Calculated properties

As measured, unstrained InSb (F-43m) has a volume of 34.12 Å³/atom (diffraction).
Task: estimate the r²SCAN result for wurtzite indium(III) antimonide (+1% (0001) biaxial strain).
Answer: volume 35.8 Å³ per atom

When unstrained ZrB2 (P6/mmm) is measured, the volume is 10.18 Å³/atom (diffraction).
Q: What does r²SCAN give for AlB2-type zirconium boride in No. 191 (uniaxial strain ε = +3.6% along [11-20])?
A: The volume is 10.5 Å³ per atom.

Q: What does PET-OMAD-S (machine-learned potential) give for Mg2TiGeO6 in R3?
A: The volume is 10.0 Å³ per atom.

Q: What does PBE give for Nb2Ta3C5 in No. 12?
A: The volume is 11.2 Å³ per atom.

In experiments on ZrAl3 (I4/mmm) at ambient pressure, the volume is 17.26 Å³/atom (diffraction).
Q: What does r²SCAN give for D023 zirconium trialuminide in No. 139 (at 2 gigapascals)?
A: The volume is 16.9 Å³ per atom.

Q: What does SevenNet-0+D3(BJ) (machine-learned potential) give for KLiTaNbSe6 in R3?
A: The volume is 24.2 Å³ per atom.

Measurements on unstrained AlN (P63mc) find a volume of 10.43 Å³/atom (diffraction).
Task: estimate the PBEsol result for aluminium nitride (uniaxial strain ε = +1.2% along [0001]).
Answer: volume 10.5 Å³ per atom

Q: What does PET-OMAD-S (machine-learned potential) give for Cu6GaSn in No. 25 (+0.8% (001) biaxial strain)?
A: The volume is 13.0 Å³ per atom.